DFT results

[PBEsol] K₂O₇W₂ (010) in P2₁/c, #14, d_slab = 6.9 Å: surface energy = 0.17 J/m2
[r2SCAN] AlNi₂Ti in Fm3̄m, #225: lattice constant a = 5.848 Å, density = 6.383 g/cm³, mean distance to the nearest neighbour = 2.532 Å, mean distance from Ni to its 8 nearest neighbours = 2.532 Å [measured: a = 5.87 Å (Cu2AlMn type (L21)), density = 6.38 g/cm³ (DO3)]
[optPBE-vdW] O₃SnZn in R3m, #160, isolated sheet, 1 ML: formation energy = -1.51 eV/atom
[PBEsol+SOC] MgS₃Se₃Zn₅ in Cm, #8: theoretical widest gap near the Fermi level = 1.586 eV, theoretical gap between filled and empty levels = 1.586 eV
[LDA] AgCRuY₂ in P4/mmm, #123, S incorporated on the C sublattice, 1 out of 6: density of states within about 0.4 eV of the Fermi level = 0.444 states/eV per atom
[r2SCAN] IrY₅Zn₄ (110) in P4/mmm, #123, d_slab = 7.4 Å: work function = 3.59 eV
[r2SCAN] GeInMg₂Sr in I4mm, #107, Au incorporated on the Mg sublattice, 1 out of 10: substitution energy = -0.29 eV
[HSE06] Pd4Ge in Cmmm, (100) surface, 4.0 Å film: theoretical band gap = 0.00 eV
[PBEsol] AsGeLa₄S₂ in P2/m, #10, neutral missing La atom (next to 1 As, 2 Ge and 3 S), calculated in a cell of 32 atoms: density of states within about 0.4 eV of the Fermi level = 0.386 states/eV per atom
[r2SCAN] CsTiTeSe in Cc (remark: doubtful): electron effective mass = 1.83 m_e
[r2SCAN] C₃HfZr₂ (101̄0) in P3̄m1, #164, d_slab = 11.4 Å: mean distance to the nearest neighbour = 2.218 Å, distance between the film's outermost nuclei = 10.16 Å, shortest distance between two atoms = 2.139 Å
[LAK] Hf2Zr3MoN6 in P31m, neutral Mo-on-Hf antisite, 36-atom cell, from the pure elements (remark: doubtful: it includes the strain energy of another functional's geometry): formation energy = 3.38 eV
[HSE06] Ga₆Mg₅Zn (001) in Immm, #71, d_slab = 12.7 Å (remark: doubtful: it includes the strain energy of another functional's geometry): surface energy = 0.67 J/m2
[r2SCAN+D3(BJ)] LaO₆RuSb in P312, #149: magnetic moment = 0.22 μB/atom
[AM05+U] Ba₂IrO₆Zn in Fm3̄m, #225 (remark: not the ground state; doubtful: the moment doesn't fit the electron count, so bands are partly filled on this k-mesh): theoretical widest gap near the Fermi level = 0.723 eV, theoretical gap between filled and empty levels = 0.000 eV
[r2SCAN] Ga₂Mg (0001) in P6₃/mmc, #194, d_slab = 10.2 Å: surface energy = 1.40 J/m2
[PET-OMAD-S (machine-learned potential)] Ag₂AsS₃ (010) in Imm2, #44, d_slab = 11.4 Å: surface energy = 0.21 J/m2
[PBEsol] GaHfRh₆ in P4/mmm, #123, neutral interstitial O, 32-atom cell, chemical potentials of the pure elements: formation energy = -0.92 eV
[OFR2] TaCoGe in Pnma: density of states within about 0.4 eV of the Fermi level = 0.521 states/eV per atom
[r2SCAN+SOC] PtIn2 in Fm-3m, Ta substituting for In, 1 in 16: substitution energy = 0.76 eV
[r2SCAN] AlLiSe₂ (110) in I4̄2d, #122, d_slab = 8.3 Å: theoretical smallest direct gap = 3.355 eV [measured: bulk AlLiSe2 (Pna21): band gap = 3.6 eV (powder, optical band gap)]
[optB86b-vdW] S₄SnTe in Pmn2₁, #31, Bi incorporated on the Te sublattice, 1 out of 4 (remark: doubtful): theoretical widest gap near the Fermi level = 0.456 eV
[HSE06] InSc₂Zr, (100) thin film, thickness ≈ 13 Å, indexed as {110} in the underlying tetragonal cell, Li substituted for the outermost Sc: theoretical band gap = 0.00 eV
[HSE06] LaRbSe₂ (112̄0) in R3̄m, #166, d_slab = 13.2 Å: ionization potential = 4.80 eV